How well do first-principles methods describe marcasite-type CuSe2?

Formation energy. Calculations give -0.105 eV/atom with vdW-DF-cx, -0.147 eV/atom with r2SCAN+rVV10, -0.091 eV/atom with PET-OMat-S (machine-learned potential), -0.137 eV/atom with PET-MAD-S 1.6 (machine-learned potential), -0.114 eV/atom with PET-OMAD-S (machine-learned potential), -0.115 eV/atom with PBEsol, -0.133 eV/atom with r²SCAN and -0.092 eV/atom with PBE. In the lab it is -43.1 kJ/mol, or -0.149 eV per atom (formation enthalpy, at 298 K, by calorimetry) and -39.31 kJ/mol, or -0.1358 eV/atom (formation enthalpy, powder, 298.15 K, EMF).

Volume. Calculations give 19.56 Å³/atom with r²SCAN, 18.28 Å³/atom with LDA, 19.24 Å³/atom with r2SCAN+rVV10, 19.57 Å³/atom with PET-MAD-S 1.6 (machine-learned potential), 19.16 Å³/atom with vdW-DF-cx, 19.86 Å³/atom with PET-OMat-S (machine-learned potential), 18.87 Å³/atom with PBEsol, 20.03 Å³/atom with PBE, 19.92 Å³/atom with SevenNet-l3i5 (machine-learned potential) and 18.81 Å³/atom with PET-OMAD-S (machine-learned potential). Experiment gives 19.43 Å³/atom (diffraction), 20.40 Å³/atom (diffraction) and 19.43 Å³/atom (diffraction).